At the HSEsol level, MgSc2B6 (P6/mmm, hexagonal) shows a calculated bandgap energy of 0.00 eV.
According to r2SCAN, anti-Ruddlesden-Popper Sr4Sb2O (I4/mmm) has a calculated bandgap energy of 1.33 eV.
At the PBEsol level, La2AgAs (Cmcm) shows a calculated bandgap energy of 0.00 eV.
At the r2SCAN level, a (001) thin film of HfTi2VO8 (about 10 Å thick (on the ordered crystal's own axes), with S for the outermost O) shows a calculated bandgap energy of 0.00 eV.
According to r2SCAN, the (100) surface of CoPt4Ni4 (I4/mmm) (7.9 Å film) has a calculated bandgap energy of 0.00 eV.
At the r2SCAN level, Ca3Mg2Ag(110) (P4/mmm, tetragonal) (10.5 Å film) shows a calculated bandgap energy of 0.00 eV.
At the HSE06 level, Sr2FeO3(001) (Immm, orthorhombic) (12.4 Å film) (remark: doubtful) shows a calculated bandgap energy of 1.39 eV.
According to PBEsol, MgNbPt2(110) (P4/mmm, tetragonal) (10.1 Å film) has a calculated bandgap energy of 0.00 eV.
At the SCAN0 level, Cu2Bi2HfO4SeS (Cmcm, orthorhombic) shows a calculated bandgap energy of 2.24 eV.
According to HSE06, Zn2Ge2P3As (C2, monoclinic) has a calculated bandgap energy of 1.87 eV.
At the HSE06 level, Rh5Al (P4/mmm) shows a calculated bandgap energy of 0.00 eV.
According to HSE06, CrPdAgAu (Pmmm) has a calculated bandgap energy of 0.00 eV.
At the HSE06 level, the (010) surface of Ru2Co2NiAl5 (Amm2) (6.1 Å film) shows a calculated bandgap energy of 0.00 eV.
According to HSE06, NbNi2Si2 (I4/mmm) has a calculated bandgap energy of 0.00 eV.
At the v2-sregTM level, Y3Co2Zn (P4/mmm, tetragonal) shows a calculated bandgap energy of 0.00 eV.
Experimentally, bulk TaPdTe5 (layered orthorhombic, Cmcm) has a band gap of 0 eV (metallic, no gap). At the HSE06+D3(BJ) level, a freestanding sheet of TaPdTe5 (Cmcm, orthorhombic) (2 layers) shows a calculated bandgap energy of 0.00 eV.